First-principles data

| Formula | Symmetry | System | Theory | Remark | Result | experiment |
|---|---|---|---|---|---|---|
| CsSrCO3F | P-6m2 | - | PBE0 | - | calculated minimum direct energy gap 6.824 eV | - |
| Cu2Sc2STe3 | C2 | +0.5% (100) biaxial strain | DFT-HSE06 | - | calculated minimum direct energy gap 1.112 eV; energy difference ΔE with respect to the unstrained lattice 0.337 meV/atom; average in-plane stress (σxx + σyy)/2 (tensile > 0) 0.447 GPa | - |
| CsTiO6Cl | P312 | -1.2% biaxial strain in the (0001) plane | DFT-HSE06 | - | calculated minimum direct energy gap 3.164 eV | - |
| silver aluminum oxide | I-42d | - | B1WC | - | calculated minimum direct energy gap 2.367 eV | - |
| CaS | P63/mmc | +0.5% uniaxial strain along [11-20] | DD-PBE0 | - | calculated minimum direct energy gap 4.302 eV | unstrained CaS (Fm-3m): smallest direct gap 5.3 eV |
| Cd3ZnS4 | P-4m2 | - | DFT-r2SCAN | - | calculated minimum direct energy gap 1.698 eV | - |
| Ca3GeN3 | R-3 | - | DFT-HSE06 | - | calculated minimum direct energy gap 1.667 eV; harmonic mean of the directional hole effective masses 1.131 m_e | - |
| Fr6Se2IBr | P-6m2 | - | DFT-HSE06 | - | calculated minimum direct energy gap 2.138 eV | - |
| Na2TlInCl4 | P2/m | - | DFT (LDA) | - | calculated minimum direct energy gap 2.902 eV | - |
| uzonite (tetraarsenic pentasulfide) | - | pressure: 1 GPa | optB88-vdW | - | calculated minimum direct energy gap 1.858 eV | - |
| Mg4HgSe2Te3 | Imm2 | - | HSEsol | - | calculated minimum direct energy gap 1.955 eV; harmonic mean of the directional hole effective masses 0.448 m_e; G_VRH 14.47 GPa; VRH-averaged elastic modulus E 39.13 GPa; isotropic Poisson ratio (VRH) 0.352; polycrystalline longitudinal elastic wave velocity vl 3.704 km s⁻¹ | - |
| Sr3Ti2SnO9 | P-3m1 | - | CAM-B3LYP | - | calculated minimum direct energy gap 7.455 eV | - |
| Rb2AsOF5 | I4mm | +1% biaxial (110) strain at constant perpendicular cell length | DFT (LDA) | - | calculated minimum direct energy gap 3.374 eV | - |
| TiHfS3Se | P3m1 | - | r2SCAN+rVV10+SOC | doubtful: the gap is so narrow that the bands may be crossed or inverted | calculated minimum direct energy gap 0.327 eV | - |
| Be4Se3O | Amm2 | - | AM05 | - | calculated minimum direct energy gap 0.926 eV | - |
| La2S2Se | Immm | - | HSEsol | - | calculated minimum direct energy gap 3.008 eV | - |
| CuCdGaS3 | Cm | - | DFT-HSE06 | - | calculated minimum direct energy gap 1.412 eV | - |
| B7NP6 | I-4m2 | -3.6% uniaxial strain along [001] | B3PW91 | - | calculated minimum direct energy gap 1.581 eV | - |
| CdZn3Se3Te | P3m1 | ε = +1.5% along [11-20], all other strain components zero | B1WC | - | calculated minimum direct energy gap 0.639 eV | - |
| Ba2Cu2Cd2S5 | C2/m | +1% uniaxial deformation along [001] | DFT-HSE06 | - | calculated minimum direct energy gap 2.193 eV | unstrained Ba2Cu2Cd2S5 (C2/m): band gap 2.21 eV (UV-vis diffuse reflectance) |
| SrSnP2O8 | C2/m | - | DFT-HSE06 | - | calculated minimum direct energy gap 5.968 eV | - |
| Hf2PtSe3Te3 | Cm | -1% uniaxial deformation along [010] | DFT (LDA) | - | calculated minimum direct energy gap 0.270 eV | - |
| Rb3KSe2 | P-4m2 | fixed Rb3KS2 cell | TASK | - | calculated minimum direct energy gap 4.686 eV | - |
| Be2Hg2STe3 | Pmm2 | - | HSE12s | - | calculated minimum direct energy gap 0.974 eV | - |
| Pb3Zr2SnO9 | P3m1 | - | DFT-HSE06 | - | calculated minimum direct energy gap 4.198 eV | - |
| In2AlGaSe4 | I-42m | - | DFT-HSE06 | - | calculated minimum direct energy gap 0.385 eV | - |
| trigonal Se | P3121 | +1.6% biaxial strain in the (11-20) plane, other dimensions held | PBEsol+D3 | doubtful: it relaxed to a cell whose proportions differ from the given one's by over 8% | calculated minimum direct energy gap 0.179 eV | unstrained Se (P3221): smallest direct gap 1.95 eV (at an unstated temperature) |
| Al4TeSeS2 | R3m | pressure: 2 GPa | r2SCAN+rVV10+SOC | - | calculated minimum direct energy gap 1.435 eV | - |
| Sc2PbTiO6 | R3 | +2.4% (0001) biaxial strain | DFT-HSE06 | - | calculated minimum direct energy gap 3.920 eV | - |
| NaO2Cl | Cmcm | - | DFT-r2SCAN | - | calculated minimum direct energy gap 3.361 eV | - |
| Mg3Al2O6 | R3m | - | DFT-HSE06 | - | calculated minimum direct energy gap 5.474 eV | - |
| antimony(III) phosphate | Cmcm | - | DFT-r2SCAN | - | calculated minimum direct energy gap 4.377 eV | - |